Simulation summary

At the PBEsol level, Ba2IrZnN (space group P4/mmm) (-2% uniaxial strain along [110]) shows a calculated band-gap energy of 0.0 eV. In the lab, unstrained TaS2 (2H, P63/mmc) shows a highest zone-centre phonon of 404 cm⁻¹ (single crystal, 300 K, Raman spectroscopy). At the r²SCAN+D3(BJ) level, 2H-TaS2 (space group P63/mmc) (+1.5% uniaxial strain along [1-100]) (remark: without LO-TO splitting) shows a highest phonon wavenumber at q = 0 (without LO–TO splitting) of 406 cm⁻¹. According to HSE06, ZnGaPO (space group Pca21) has a calculated band-gap energy of 2.0 eV. At the r²SCAN level, trigonal BaPBiO6 (space group P312) shows a lowest optical-branch frequency at the BZ center (negative for an imaginary mode) of 93.24 cm⁻¹, an average electronic part of the relative permittivity of 3.950, a long-wavelength refractive index n∞ averaged over polarisation directions of 1.987 and a ne − no of -0.344. In the lab, CsCl (Pm-3m) shows a static permittivity of 7.2 (table mostly at 300 K). According to r²SCAN, hexagonal CsCl (space group P63/mmc) has a static relative permittivity of 5. According to PBEsol, orthorhombic Nb2CSi (space group Pmm2) has a polycrystalline Poisson's ratio ν (Hill average) of 0.359, a longitudinal wave velocity of the polycrystalline aggregate of 6.412 km s⁻¹, a S-wave velocity of the polycrystalline material of 3.010 km s⁻¹ and an elastic-constant Debye temperature TD of 416.5 K. At the PBEsol level, In4GaAsSb4 (space group Imm2) (-2.4% biaxial strain in the (001) plane) shows an atomic volume of 31 A^3/atom. At the TASK level, orthorhombic Ga2B3P5 (space group Imm2) shows an average electron effective mass of 0.30 m₀. According to optB88-vdW, orthorhombic Tl3H2F (space group Immm) (at 1.5 GPa) has a DOS within ~0.2 eV of EF of 0.075 states/eV per atom. Experiment gives ZrSiO4 (zircon, I41/amd) a formation enthalpy of -2033.4 kJ/mol (298 K). At the MACE-MPA-0 (machine-learned potential) level, hexagonal ZrSiO4 (space group P63mc) shows a ΔHf of -3.1 eV/atom. According to revTPSS, tetragonal BaAu2Ga2 (space group I4/mmm) (remark: doubtful: it includes the strain energy of another functional's geometry) has a ΔHf of -0.5 eV/atom. According to WC, tetragonal CaWO4 (at 12 GPa) has a calculated band-gap energy of 4.2 eV. According to r²SCAN, tetragonal SrCuGe (space group I41md) has a unit-cell parameter a of 4.340 Å, a c of 14.59 Å, a ρ of 5.408 g/cm^3 and a mean distance to the closest neighbouring atom of 2.715 Å. According to HSE06, monoclinic Sr2HfPtO6 (space group C2/m) has a calculated lowest direct bandgap of 3.535 eV. According to PET-OMat-S (machine-learned potential), Si3Ge2Sn (space group Imm2) has an elastic-constant Debye temperature TD of 372.0 K. According to HSE06, cubic Fe4Al3Ge (space group Im-3m) (remark: doubtful) has a ΔHf of 0.2 eV/atom.